Relaxed structures from a DFT study of Pd on Al's site in MgAl2O4 (Fd-3m)

They can include metastable forms and reference structures, such as a clean host or a free molecule. Learned potentials proposed many of the starting structures, and made any amorphous part.

A periodic cell (Al51Mg26O104Pd, charge +1), relaxed in r2SCAN with forces of up to 0.10 eV/Å left:
182
Lattice="12.1271 4.0424 0 4.0424 0 12.1271 0 -12.1271 4.0424" pbc="T T T"
Mg 9.098 1.006 1.008
O 1.908 -2.132 1.912
O 9.995 -2.128 1.912
O 4.144 0.093 1.903
O 12.235 0.112 1.917
Al 2.022 -4.039 2.026
Al 8.085 -2.018 2.02
Al 6.064 -0.008 2.019
Al 12.123 2.021 2.023
O 3.935 -4.151 2.135
O 6.174 -1.912 2.131
O 7.971 -0.105 2.132
O 10.209 2.128 2.131
Mg 7.08 -5.047 3.028
Mg 3.031 -1.029 3.031
Mg 11.113 -1.009 3.035
O 6.173 -8.202 3.936
O 3.931 -5.954 3.936
O 12.009 -5.953 3.926
O 2.133 -4.154 3.94
O 10.206 -4.153 3.927
O 7.973 -1.911 3.931
O 6.171 -0.11 3.93
O 12.01 2.127 3.933
Al 8.086 -8.088 4.041
Al 2.019 -6.062 4.036
Al 10.098 -6.066 4.036
Al 4.045 -4.041 4.043
Al 12.108 -4.042 4.025
Al 6.066 -2.025 4.042
Al 8.085 -0.004 4.044
Al 10.102 2.016 4.042
O 4.145 -10.225 4.137
O 1.902 -7.982 4.134
O 1.901 0.093 4.145
O 9.993 -7.976 4.151
O 8.186 -6.176 4.154
O 5.956 -3.937 4.157
O 4.156 -2.134 4.155
O 12.237 -2.133 4.151
O 9.993 0.109 4.155
O 8.19 1.91 4.158
Mg 0.99 -11.135 5.033
Mg 5.08 -7.05 5.033
Mg 13.134 1.012 5.05
Mg 9.093 -3.03 5.051
Mg 5.078 0.991 5.078
O 9.992 -6.178 5.949
O 12.219 -3.94 5.943
Al 4.02 -10.158 6.012
O 5.929 -10.215 5.957
Al 1.968 -8.108 6.01
O 8.19 -7.973 5.953
O 1.914 -6.199 5.955
O 4.158 -3.934 5.957
O 5.955 -2.128 5.955
O 8.19 0.113 5.955
O 9.997 1.91 5.955
O 3.9 -8.227 6.096
Al 10.103 -8.089 6.061
Al 8.09 -6.062 6.06
Al 6.069 -4.033 6.064
Al 4.043 -2.021 6.064
Al 12.119 -2.02 6.059
Al 10.106 0 6.063
Al 8.093 2.019 6.069
Al 14.143 4.033 6.063
O 2.114 -10.012 6.156
O 12.011 -8.198 6.176
O 6.171 -5.955 6.199
O 7.976 -4.153 6.175
O 2.13 -1.915 6.172
O 10.215 -1.911 6.172
O 3.927 -0.109 6.171
O 12.023 -0.113 6.172
Mg 3.007 -5.033 7.049
Mg 7.094 -9.122 7.05
Mg 11.1 -5.056 7.069
Mg 7.078 -1.012 7.077
O 3.899 -10.074 7.943
O 2.053 -8.227 7.943
O 10.208 -8.201 7.974
O 7.993 -5.945 7.981
O 6.184 -4.136 7.983
O 3.929 -1.909 7.972
O 12.022 -1.911 7.969
O 10.219 -0.109 7.972
Al 1.968 -10.158 8.062
Pd 4.044 -8.086 8.084
Al 12.109 -8.101 8.086
Al 6.116 -6.012 8.108
Al 8.103 -4.027 8.083
Al 10.11 -2.016 8.085
Al 4.04 -0.001 8.085
Al 12.127 0.004 8.083
Al 14.147 2.025 8.085
O 6.032 -7.943 8.227
O 12.219 -6.182 8.188
O 4.184 -6.096 8.227
O 10.004 -3.927 8.195
O 8.202 -2.127 8.194
O 5.952 0.112 8.187
O 14.041 0.11 8.198
O 12.239 1.91 8.195
Mg 9.111 -7.071 9.101
Mg 5.055 -3.013 9.096
Mg 13.118 -3.005 9.12
Mg 9.098 1.009 9.092
O 12.235 -7.975 9.994
O 5.971 -6.158 10.013
O 14.04 -6.172 9.971
O 8.201 -3.929 9.993
O 10.003 -2.128 9.995
O 4.15 0.108 9.992
O 12.242 0.105 9.995
O 14.039 1.913 9.996
O 4.183 -7.943 10.074
Al 12.121 -6.065 10.108
Al 10.109 -4.038 10.108
Al 8.089 -2.021 10.104
Al 6.063 -0.003 10.102
Al 14.149 0.009 10.107
Al 12.127 2.018 10.106
O 6.171 -9.971 10.215
O 7.992 -8.188 10.227
Al 6.115 -8.063 10.159
Al 4.065 -6.011 10.158
O 10.22 -5.949 10.22
O 12.022 -4.154 10.215
O 3.942 -4.135 10.224
O 6.178 -1.91 10.215
O 14.284 -1.912 10.212
O 7.977 -0.112 10.21
O 10.217 2.128 10.215
Mg 3.005 -9.119 11.137
Mg 11.119 -9.098 11.118
Mg 7.094 -5.034 11.136
Mg 11.115 -1.006 11.119
Mg 15.157 3.033 11.116
O 7.974 -9.995 12.019
O 6.182 -8.187 12.036
O 14.255 -8.19 12.012
O 12.025 -5.951 12.015
O 3.94 -5.944 12.033
O 10.219 -4.151 12.018
O 7.977 -1.917 12.014
O 6.175 -0.113 12.012
O 14.261 -0.11 12.015
O 12.014 2.126 12.021
Al 6.066 -10.108 12.134
Al 8.103 -8.085 12.144
Al 10.113 -6.061 12.133
Al 4.042 -4.026 12.143
Al 12.126 -4.039 12.128
Al 6.064 -2.021 12.127
Al 14.148 -2.016 12.134
Al 8.086 -0.016 12.111
Al 10.107 2.016 12.119
O 4.154 -10.216 12.233
O 10.005 -7.975 12.242
O 8.203 -6.174 12.243
O 5.952 -3.929 12.243
O 14.039 -3.925 12.233
O 4.151 -2.125 12.241
O 12.241 -2.127 12.232
O 9.994 0.11 12.239
Mg 13.132 -7.08 13.14
Mg 9.098 -3.033 13.139
Mg 5.056 -7.07 13.154
O 5.948 -10.219 14.036
O 8.202 -7.974 14.044
O 10.002 -6.174 14.044
O 12.236 -3.928 14.034
Al 4.036 -10.11 14.146
Al 14.142 -4.042 14.145
Al 10.112 -8.086 14.151
Al 8.091 -6.06 14.151
O 3.925 -8.196 14.252
O 12.018 -8.199 14.262
O 14.252 -5.953 14.252
O 6.178 -5.95 14.261
Mg 7.072 -9.1 15.142

A periodic cell (Al51Mg26O104Pd, charge -3), relaxed in r2SCAN with forces of up to 0.11 eV/Å left:
182
Lattice="12.1271 4.0424 0 4.0424 0 12.1271 0 -12.1271 4.0424" pbc="T T T"
Al 6.05 2.011 0.004
Mg 9.04 1.045 1.053
O 4.173 0.036 1.837
O 1.926 -2.101 1.93
O 9.966 -2.136 1.931
Al 2.034 -4.015 2.031
Al 8.072 -2.025 2.037
Al 6.051 0.001 2.019
O 12.241 0.163 1.95
O 3.948 -4.14 2.135
Al 12.131 2.044 2.05
O 10.198 2.131 2.148
O 6.176 -1.919 2.151
O 7.959 -0.114 2.154
Mg 3.049 -0.956 3.049
Mg 11.083 -0.973 2.995
Mg 7.083 -5.051 3.061
O 6.182 -8.185 3.949
O 11.992 -5.969 3.886
O 3.931 -5.943 3.929
O 10.189 -4.166 3.878
O 2.134 -4.134 3.914
O 7.97 -1.911 3.945
O 6.159 -0.111 3.946
O 1.813 -7.957 4.038
Al 1.989 -6.063 3.998
Al 10.107 -6.075 4.03
Al 12.088 -4.019 3.969
Al 10.069 2.016 4.047
O 11.981 2.113 3.955
O 4.18 -10.325 4.058
Al 8.08 -8.087 4.059
Al 4.043 -4.047 4.058
O 12.185 -2.092 4.08
Al 6.055 -2.015 4.057
Al 8.058 0.004 4.059
O 9.999 -7.99 4.154
O 8.209 -6.186 4.153
O 5.957 -3.926 4.158
O 4.149 -2.129 4.157
O 1.834 0.027 4.18
O 9.969 0.112 4.152
O 8.166 1.907 4.161
Mg 0.947 -11.195 4.979
Mg 9.142 -3.016 5.026
Mg 13.147 1.011 5.048
Mg 5.022 1.062 5.045
Mg 5.019 -7.079 5.119
O 3.792 -8.364 5.746
O 12.149 -3.909 5.822
O 5.947 -10.229 5.943
O 10.029 -6.176 5.947
O 1.85 -6.142 5.851
O 5.957 -2.125 5.949
Al 3.981 -10.135 6.048
Al 1.978 -8.154 5.977
O 8.198 -7.976 5.961
O 4.154 -3.937 5.956
Al 12.124 -2.016 6.013
O 8.19 0.105 5.965
O 9.984 1.901 5.956
O 2.053 -10.126 6.064
Al 10.095 -8.085 6.081
Al 8.111 -6.049 6.07
O 8.035 -4.143 6.113
Al 6.096 -4.04 6.077
Al 4.045 -2.035 6.074
Al 10.105 0.008 6.068
Al 14.14 4.029 6.067
O 11.988 -8.211 6.194
O 6.208 -5.934 6.19
O 2.135 -1.929 6.186
O 10.223 -1.885 6.166
O 3.936 -0.125 6.181
O 12.011 -0.088 6.162
Mg 7.008 -9.056 7.11
Mg 3.021 -5.121 7.091
Mg 11.219 -5.05 7.075
Mg 7.08 -1.031 7.087
O 13.774 -4.378 7.786
O 3.817 -10.278 7.864
O 6.346 -4.035 7.938
Al 2.002 -10.178 8.014
O 10.175 -8.221 7.997
O 8.074 -5.882 7.959
Al 8.174 -4.01 8.043
O 3.943 -1.935 7.986
O 12.043 -1.894 7.957
O 10.24 -0.097 7.979
Al 12.083 -8.121 8.128
Pd 3.489 -7.394 8.053
Al 10.16 -2.008 8.087
Al 4.052 -0.018 8.08
Al 12.152 0.002 8.079
Al 14.157 2.008 8.09
O 12.149 -6.287 8.23
Al 6.153 -6.019 8.166
O 10.066 -3.914 8.179
O 8.27 -2.106 8.179
O 5.959 0.097 8.195
O 14.04 0.122 8.208
O 12.238 1.917 8.197
O 6.218 -7.839 8.32
O 4.418 -5.535 8.403
Mg 9.062 -7.073 9.111
Mg 5.024 -3.196 9.056
Mg 13.244 -3.019 9.057
Mg 9.112 0.989 9.123
O 14.031 -6.198 9.992
O 8.254 -3.921 9.986
O 10.033 -2.125 9.993
O 4.152 0.088 9.991
O 12.232 0.129 9.998
O 14.018 1.929 10.003
Al 8.072 -10.098 10.129
Al 6.082 -8.02 10.138
O 12.222 -8.005 10.053
O 6.073 -6.092 10.121
Al 12.132 -6.075 10.099
Al 10.146 -4.035 10.096
Al 8.095 -2.045 10.08
Al 6.064 -0.036 10.088
Al 12.122 2.028 10.108
O 6.182 -9.985 10.241
Al 4.097 -6.015 10.19
O 10.217 -5.951 10.233
O 12.041 -4.144 10.216
O 6.168 -1.962 10.185
O 7.981 -0.161 10.189
Al 14.144 0.021 10.154
O 10.228 2.138 10.214
O 8.046 -8.21 10.3
O 14.226 -1.844 10.311
O 4.304 -7.833 10.438
O 3.888 -4.037 10.366
Mg 3.047 -9.075 11.086
Mg 11.089 -9.114 11.136
Mg 11.157 -1.022 11.11
Mg 15.161 3.013 11.111
Mg 7.154 -4.981 11.188
O 8.006 -10.039 12.043
O 14.267 -8.213 12.023
O 12.021 -5.949 12.021
O 10.226 -4.144 12.02
O 7.986 -1.949 11.989
O 6.174 -0.154 11.978
O 12.008 2.141 12.019
Al 6.082 -10.1 12.144
O 6.276 -8.223 12.119
Al 10.121 -6.06 12.141
O 3.902 -5.841 12.135
Al 12.134 -4.036 12.118
Al 6.065 -2.027 12.118
O 14.202 -0.058 12.094
Al 8.109 -0.043 12.096
O 4.154 -10.238 12.234
Al 8.117 -8.103 12.171
Al 4.008 -3.985 12.193
O 14.02 -3.927 12.238
Al 14.14 -1.985 12.162
O 10.043 0.08 12.225
O 10.023 -7.973 12.277
O 8.234 -6.163 12.278
O 5.96 -3.898 12.273
O 4.153 -2.083 12.284
O 12.221 -2.133 12.268
Mg 5.048 -7.083 13.071
Mg 13.134 -7.091 13.118
Mg 9.11 -3.022 13.146
O 12.22 -3.942 14.039
O 5.96 -10.24 14.055
Al 4.041 -10.119 14.125
O 8.226 -7.973 14.081
O 10.02 -6.163 14.059
Al 14.13 -4.061 14.118
O 3.901 -8.205 14.198
Al 10.117 -8.073 14.182
Al 8.095 -6.06 14.169
O 14.243 -5.976 14.235
O 6.176 -5.934 14.226
O 12.025 -8.188 14.269
Mg 7.088 -9.097 15.216

A periodic cell (Al51Mg26O104Pd, charge -2, atomic moments summing to 1 μB), relaxed in r2SCAN:
182
Lattice="12.1271 4.0424 0 4.0424 0 12.1271 0 -12.1271 4.0424" pbc="T T T"
Mg 9.061 1.027 1.026
O 4.182 0 1.779
O 1.927 -2.091 1.945
O 9.99 -2.136 1.919
Al 2.031 -4.009 2.046
Al 8.089 -2.024 2.022
Al 6.059 -0.014 1.998
O 12.238 0.149 1.951
O 3.943 -4.141 2.143
O 6.191 -1.923 2.129
O 7.97 -0.116 2.134
Al 12.129 2.045 2.055
O 10.19 2.128 2.14
Mg 7.082 -5.045 3.043
Mg 11.106 -0.995 3.023
Mg 3.06 -0.893 3.069
O 6.171 -8.196 3.945
O 11.995 -5.965 3.897
O 3.938 -5.945 3.942
O 10.206 -4.157 3.897
O 2.136 -4.147 3.944
O 7.979 -1.914 3.93
O 6.176 -0.117 3.928
Al 8.078 -8.087 4.047
Al 2.019 -6.069 4.038
Al 10.1 -6.071 4.029
Al 12.108 -4.034 4.004
Al 6.06 -2.012 4.04
Al 8.066 -0.004 4.048
Al 10.066 2.011 4.044
O 11.96 2.111 3.956
O 4.162 -10.296 4.077
O 1.854 -7.969 4.089
O 9.992 -7.986 4.147
O 8.197 -6.18 4.147
Al 4.046 -4.029 4.052
O 5.958 -3.92 4.147
O 4.15 -2.113 4.148
O 12.229 -2.105 4.135
O 1.775 0.006 4.191
O 9.974 0.102 4.153
O 8.166 1.903 4.156
Mg 0.945 -11.193 4.988
Mg 9.13 -3.016 5.03
Mg 5.035 1.02 5.043
Mg 13.138 1.024 5.046
Mg 5.034 -7.089 5.093
O 5.938 -10.24 5.944
O 3.828 -8.345 5.891
O 1.916 -6.196 5.946
O 10.006 -6.179 5.939
O 4.159 -3.92 5.944
O 12.183 -3.925 5.882
O 5.959 -2.118 5.94
Al 3.977 -10.193 6.023
Al 1.984 -8.163 6.02
O 8.181 -7.977 5.951
O 8.187 0.104 5.961
O 9.981 1.899 5.96
O 2.034 -10.087 6.077
Al 10.082 -8.09 6.069
Al 8.093 -6.054 6.066
O 8.016 -4.143 6.116
Al 6.09 -4.027 6.061
Al 4.042 -2.021 6.064
Al 12.141 -2.025 6.051
Al 10.106 0 6.064
Al 14.122 4.027 6.066
O 11.974 -8.203 6.192
O 6.183 -5.931 6.182
O 2.126 -1.924 6.188
O 10.231 -1.898 6.168
O 3.925 -0.122 6.183
O 12.025 -0.104 6.167
Mg 7.026 -9.076 7.093
Mg 3.049 -5.063 7.084
Mg 11.155 -5.064 7.065
Mg 7.074 -1.024 7.081
O 3.76 -10.559 7.804
O 1.85 -8.344 7.866
O 6.309 -4.048 7.936
Al 1.979 -10.192 8.026
O 10.164 -8.213 7.989
O 8.049 -5.884 7.954
Al 8.153 -4.014 8.044
O 3.935 -1.929 7.979
O 12.045 -1.903 7.971
O 10.238 -0.102 7.974
Pd 4.042 -8.084 8.084
Al 12.059 -8.113 8.126
Al 6.105 -5.977 8.144
Al 10.146 -2.011 8.084
Al 4.038 -0.014 8.075
Al 12.146 0.004 8.08
Al 14.151 2.013 8.087
O 12.163 -6.243 8.216
O 10.048 -3.914 8.18
O 8.251 -2.111 8.171
O 5.948 0.104 8.184
O 14.036 0.117 8.2
O 12.233 1.914 8.197
O 6.234 -7.825 8.304
O 4.325 -5.61 8.365
Mg 9.057 -7.063 9.105
Mg 5.024 -3.149 9.059
Mg 13.186 -3.05 9.078
Mg 9.105 0.995 9.104
O 14.028 -6.196 9.988
O 8.238 -3.924 9.978
O 10.022 -2.128 9.987
O 4.142 0.098 9.985
O 12.242 0.116 9.993
O 14.02 1.924 9.998
Al 8.071 -10.101 10.119
Al 6.1 -8.007 10.149
O 12.195 -7.984 10.053
O 6.05 -6.083 10.093
Al 12.118 -6.073 10.103
Al 4.107 -5.976 10.147
Al 10.129 -4.037 10.1
Al 8.083 -2.044 10.072
Al 6.054 -0.035 10.082
Al 14.153 0.015 10.129
Al 12.123 2.025 10.105
O 6.168 -9.974 10.224
O 10.205 -5.948 10.231
O 12.03 -4.151 10.219
O 6.158 -1.952 10.183
O 14.274 -1.886 10.226
O 7.973 -0.149 10.177
O 10.221 2.135 10.209
O 8.027 -8.201 10.288
O 4.256 -7.824 10.278
O 3.903 -4.042 10.349
Mg 3.05 -9.081 11.077
Mg 11.081 -9.111 11.14
Mg 11.151 -1.027 11.102
Mg 15.159 3.014 11.112
Mg 7.14 -4.977 11.182
O 7.982 -10.022 12.035
O 14.253 -8.207 12.022
O 12.014 -5.947 12.023
O 10.219 -4.141 12.023
O 7.979 -1.95 11.969
O 6.17 -0.142 11.975
O 12.008 2.137 12.014
Al 6.064 -10.101 12.132
O 6.23 -8.201 12.081
Al 10.111 -6.056 12.141
O 3.923 -5.874 12.093
Al 12.133 -4.04 12.123
Al 6.064 -2.022 12.128
Al 14.161 -2.01 12.132
O 14.212 -0.095 12.055
Al 8.108 -0.044 12.069
Al 10.093 2.01 12.123
O 4.147 -10.225 12.228
Al 8.103 -8.093 12.166
Al 4.019 -3.998 12.187
O 14.04 -3.932 12.225
O 12.246 -2.137 12.24
O 10.042 0.095 12.2
O 10.005 -7.97 12.273
O 8.216 -6.162 12.273
O 5.957 -3.901 12.28
O 4.149 -2.092 12.286
Mg 5.056 -7.062 13.115
Mg 13.13 -7.082 13.127
Mg 9.095 -3.015 13.144
O 5.949 -10.236 14.04
O 12.239 -3.937 14.034
Al 4.037 -10.112 14.127
O 8.204 -7.974 14.071
O 10.006 -6.166 14.058
Al 14.147 -4.05 14.123
O 3.922 -8.196 14.226
Al 10.107 -8.077 14.173
Al 8.089 -6.058 14.17
O 14.248 -5.962 14.239
O 12.015 -8.19 14.263
O 6.177 -5.934 14.257
Mg 7.07 -9.107 15.182

A periodic cell (Al51Mg26O104Pd, atomic moments summing to 1 μB), relaxed in r2SCAN:
182
Lattice="12.1271 4.0424 0 4.0424 0 12.1271 0 -12.1271 4.0424" pbc="T T T"
Al 6.057 2.014 0.001
Mg 9.084 1.011 1.012
O 1.911 -2.126 1.919
O 9.999 -2.133 1.91
O 4.155 0.055 1.862
O 12.235 0.119 1.924
Al 2.023 -4.035 2.03
Al 8.089 -2.024 2.019
Al 6.062 -0.013 2.012
Al 12.122 2.026 2.031
O 3.937 -4.148 2.136
O 6.182 -1.919 2.129
O 7.974 -0.113 2.131
O 10.203 2.128 2.132
Mg 7.08 -5.047 3.033
Mg 3.035 -1.004 3.037
Mg 11.112 -1.007 3.033
O 6.169 -8.198 3.941
O 3.933 -5.953 3.938
O 12.006 -5.956 3.921
O 2.133 -4.153 3.941
O 10.211 -4.154 3.92
O 7.981 -1.915 3.93
O 6.178 -0.12 3.926
O 11.994 2.121 3.938
Al 8.079 -8.086 4.045
Al 2.021 -6.066 4.043
Al 10.099 -6.066 4.037
Al 4.046 -4.038 4.046
Al 12.114 -4.041 4.026
Al 6.068 -2.024 4.04
Al 8.08 -0.006 4.043
Al 10.091 2.014 4.041
O 4.148 -10.244 4.13
O 1.895 -7.979 4.129
O 12.237 -2.126 4.149
O 9.99 -7.978 4.151
O 8.189 -6.175 4.154
O 5.958 -3.932 4.153
O 4.156 -2.129 4.151
O 1.859 0.055 4.156
O 9.987 0.106 4.154
O 8.184 1.909 4.156
Mg 0.979 -11.151 5.024
Mg 9.106 -3.027 5.046
Mg 13.134 1.016 5.049
Mg 5.063 -7.064 5.057
Mg 5.061 0.983 5.061
O 9.992 -6.177 5.95
O 4.16 -3.925 5.949
O 12.215 -3.936 5.934
O 5.956 -2.123 5.95
Al 4.008 -10.184 6.034
O 5.935 -10.227 5.957
Al 1.98 -8.126 6.021
O 8.185 -7.973 5.955
O 1.921 -6.197 5.961
O 8.189 0.11 5.956
O 9.99 1.908 5.954
O 2.087 -10.03 6.132
O 3.889 -8.265 6.065
Al 10.095 -8.089 6.064
Al 8.083 -6.058 6.066
Al 6.075 -4.029 6.065
Al 4.042 -2.021 6.064
Al 12.13 -2.022 6.06
Al 10.106 0 6.064
Al 14.136 4.029 6.062
O 11.999 -8.201 6.18
O 6.171 -5.942 6.191
O 7.99 -4.146 6.16
O 2.128 -1.919 6.178
O 10.222 -1.908 6.173
O 3.924 -0.118 6.178
O 12.023 -0.111 6.171
Mg 7.07 -9.106 7.066
Mg 11.116 -5.062 7.069
Mg 3.023 -5.025 7.066
Mg 7.078 -1.016 7.078
O 3.851 -10.264 7.895
O 2.021 -8.265 7.931
O 10.195 -8.203 7.978
O 8 -5.928 7.976
O 6.225 -4.098 7.972
O 3.928 -1.914 7.977
O 12.028 -1.909 7.971
O 10.224 -0.106 7.973
Al 1.989 -10.183 8.052
Pd 4.041 -8.085 8.085
Al 12.098 -8.104 8.096
Al 6.095 -5.986 8.118
Al 8.113 -4.023 8.074
Al 10.12 -2.014 8.086
Al 4.038 -0.004 8.082
Al 12.132 0.006 8.084
Al 14.143 2.024 8.087
O 6.062 -7.905 8.239
O 12.212 -6.2 8.193
O 10.016 -3.924 8.191
O 8.217 -2.121 8.19
O 5.951 0.111 8.186
O 14.034 0.12 8.202
O 12.231 1.915 8.198
O 4.233 -5.906 8.274
Mg 9.095 -7.066 9.1
Mg 5.05 -3.038 9.091
Mg 13.142 -3.021 9.104
Mg 9.099 1.007 9.095
O 12.221 -7.981 10.009
O 14.04 -6.185 9.979
O 5.996 -6.139 10.038
O 8.212 -3.927 9.99
O 10.008 -2.128 9.995
O 4.147 0.105 9.991
O 12.238 0.113 9.996
O 14.03 1.92 9.998
Al 8.082 -10.105 10.11
Al 6.104 -8.044 10.149
O 4.196 -7.905 10.105
Al 12.127 -6.07 10.103
Al 4.075 -5.986 10.136
Al 10.116 -4.039 10.105
Al 8.089 -2.026 10.096
Al 6.061 -0.007 10.098
Al 14.15 0.013 10.115
Al 12.122 2.023 10.108
O 6.164 -9.973 10.209
O 7.996 -8.192 10.236
O 10.219 -5.95 10.22
O 12.026 -4.155 10.214
O 6.174 -1.917 10.208
O 14.276 -1.9 10.213
O 7.976 -0.119 10.203
O 10.213 2.133 10.217
O 3.93 -4.097 10.265
Mg 3.022 -9.106 11.113
Mg 11.105 -9.1 11.123
Mg 7.105 -5.019 11.147
Mg 11.127 -1.012 11.115
Mg 15.156 3.028 11.117
O 7.975 -10.001 12.021
O 6.189 -8.191 12.041
O 14.253 -8.195 12.016
O 12.022 -5.952 12.015
O 3.937 -5.926 12.04
O 10.221 -4.15 12.018
O 7.978 -1.926 12.001
O 6.175 -0.12 12.003
O 14.247 -0.104 12.029
O 12.009 2.132 12.021
Al 6.063 -10.104 12.127
Al 8.097 -8.086 12.144
Al 10.112 -6.062 12.133
Al 12.132 -4.041 12.124
Al 6.064 -2.021 12.127
Al 14.155 -2.015 12.127
Al 8.093 -0.022 12.104
O 4.151 -10.216 12.232
O 10.001 -7.974 12.249
O 8.205 -6.171 12.25
Al 4.034 -4.02 12.151
O 14.043 -3.929 12.229
O 12.244 -2.132 12.233
O 10.007 0.104 12.226
O 5.952 -3.922 12.252
O 4.149 -2.117 12.254
Mg 5.055 -7.065 13.142
Mg 13.131 -7.08 13.136
Mg 9.098 -3.029 13.138
O 5.949 -10.222 14.034
O 8.199 -7.974 14.05
O 10.002 -6.171 14.047
O 12.24 -3.934 14.032
Al 4.037 -10.11 14.142
Al 14.146 -4.045 14.139
O 3.927 -8.196 14.247
Al 10.108 -8.083 14.158
Al 8.09 -6.06 14.155
O 12.014 -8.194 14.264
O 14.252 -5.957 14.25
O 6.177 -5.948 14.263
Mg 7.072 -9.105 15.155

A periodic cell (Al23Mg12O48Pd, charge +1), relaxed in HSE06 with forces of up to 0.48 eV/Å left:
84
Lattice="-8.0847 -4.0424 4.0424 -4.0424 4.0424 8.0847 -4.0424 8.0847 -4.0424" pbc="T T T"
Al -4.021 6.113 -1.969
O -5.929 6.175 -1.908
O -9.983 3.945 -0.103
O -4.146 6.182 -0.088
O -5.951 7.974 -0.105
Al -2.018 2.026 0.009
Al -8.067 4.047 -0.007
Al -6.058 6.069 0.005
O -3.924 1.916 0.115
O -6.166 4.163 0.116
O -7.971 5.955 0.1
Mg -7.054 1.014 1.02
Mg -11.124 5.059 1.003
Mg -7.048 9.124 0.996
O -3.924 0.112 1.913
O -10.202 1.924 1.925
O -2.13 1.914 1.916
O -7.971 4.15 1.909
O -6.188 5.961 1.918
Al -2.02 0.009 2.024
Al -4.037 2.026 2.027
Al -6.054 4.043 2.03
Al -8.096 6.025 1.982
O -8.181 -0.098 2.139
Al -10.058 0.02 2.07
O -5.945 2.138 2.138
O -12.23 3.946 2.144
O -4.15 3.94 2.14
O -9.999 6.17 2.128
O -8.214 7.955 2.081
Mg -5.051 -1.004 3.023
Mg -5.028 7.055 3.016
Mg -9.077 3.036 3.05
O -8.196 -1.902 3.932
O -9.989 -0.098 3.946
O -4.15 2.136 3.938
O -5.951 3.936 3.94
O -8.216 6.123 3.913
O -10.044 7.955 3.915
Al -8.08 0.005 4.048
Al -6.057 2.026 4.045
Al -4.037 4.047 4.048
Al -10.147 6.024 4.032
Pd -8.069 8.087 4.044
O -6.171 0.108 4.149
Al -12.135 4.047 4.06
O -7.963 1.912 4.164
O -10.219 4.149 4.156
O -12.029 5.955 4.157
O -6.11 8.225 4.181
O -7.945 10.056 4.184
Mg -11.108 1.014 5.074
Mg -7.047 5.043 5.08
Mg -11.131 9.123 5.079
O -10.209 5.962 5.94
Al -6.102 -0.011 6.025
O -7.978 0.108 5.957
O -6.165 1.895 5.963
O -12.012 4.163 5.962
O -3.929 4.159 5.961
O -7.948 8.225 6.013
Al -8.083 2.026 6.07
Al -10.098 4.044 6.073
Al -12.122 6.068 6.069
O -9.99 2.139 6.183
O -8.187 3.936 6.178
O -14.035 6.176 6.198
O -5.952 6.199 6.176
O -12.232 7.974 6.176
Mg -9.106 -1.004 7.076
Mg -5.069 3.053 7.058
Mg -9.111 7.056 7.1
O -8.189 2.136 7.977
O -9.987 3.94 7.977
O -12.216 6.182 7.982
Al -10.101 2.026 8.09
Al -8.08 4.048 8.091
Al -14.098 6.112 8.106
O -10.214 0.113 8.204
O -12.012 1.916 8.203
O -6.167 4.159 8.198
O -10.212 1.914 9.998
Al -10.103 0.009 10.107
Al -12.119 2.026 10.11

A periodic cell (Al23Mg12O48Pd, net moment 1 μB), relaxed in HSE06:
84
Lattice="-8.0847 -4.0424 4.0424 -4.0424 4.0424 8.0847 -4.0424 8.0847 -4.0424" pbc="T T T"
Al -4.015 6.133 -1.996
O -5.94 6.185 -1.917
O -9.948 3.976 -0.127
O -4.163 6.187 -0.09
O -5.972 7.972 -0.098
Al -2.026 2.027 -0.004
Al -8.055 4.043 -0.028
Al -6.061 6.064 0
O -3.933 1.914 0.108
O -6.15 4.155 0.097
O -7.96 5.941 0.09
Mg -7.07 1.018 1.008
Mg -11.144 5.019 0.98
Mg -7.07 9.106 1.018
O -3.932 0.11 1.91
O -10.177 1.944 1.948
O -2.138 1.916 1.909
O -7.956 4.109 1.865
O -6.184 5.943 1.916
Al -2.025 0.008 2.027
Al -4.04 2.021 2.021
Al -6.056 4.035 2.015
Al -8.109 5.994 1.996
O -8.228 7.909 2.043
O -8.18 -0.103 2.139
Al -10.071 0.04 2.054
O -5.943 2.127 2.132
O -4.149 3.932 2.132
O -10.031 6.141 2.094
O -12.251 3.976 2.177
Mg -5.049 -1.018 3.029
Mg -5.058 7.064 3.029
Mg -9.063 3.065 3.061
O -8.205 -1.913 3.92
O -9.986 -0.103 3.945
O -4.148 2.128 3.934
O -5.943 3.92 3.934
O -8.266 5.915 3.859
O -10.081 7.909 3.896
Al -8.083 0 4.042
Al -6.055 2.015 4.046
Al -4.038 4.043 4.04
Al -10.129 5.994 4.016
Pd -8.085 8.085 4.043
O -6.18 0.103 4.14
Al -12.152 4.042 4.069
O -7.96 1.913 4.165
O -10.26 4.109 4.169
O -12.035 5.941 4.165
O -6.085 8.26 4.188
O -7.899 10.254 4.226
Mg -11.117 1.018 5.055
Mg -7.062 5.027 5.063
Mg -11.107 9.106 5.055
O -7.984 0.103 5.945
O -3.933 4.165 5.944
O -10.208 5.942 5.942
Al -6.094 -0.04 6.03
O -6.159 1.886 5.965
O -12.028 4.155 5.974
O -7.936 8.261 6.041
Al -8.079 2.015 6.07
Al -10.109 4.035 6.069
Al -12.125 6.064 6.063
O -9.992 2.127 6.182
O -8.19 3.92 6.182
O -14.042 6.185 6.185
O -5.964 6.198 6.161
O -12.222 7.972 6.152
Mg -9.096 -1.018 7.076
Mg -5.061 3.057 7.064
Mg -9.095 7.064 7.066
O -8.191 2.128 7.977
O -9.993 3.932 7.976
O -12.215 6.186 7.962
Al -10.104 2.021 8.085
Al -8.085 4.043 8.087
Al -14.121 6.134 8.11
O -10.215 0.11 8.193
O -12.017 1.914 8.192
O -6.18 4.165 8.192
O -10.215 1.916 9.987
Al -10.098 0.008 10.1
Al -12.129 2.027 10.099
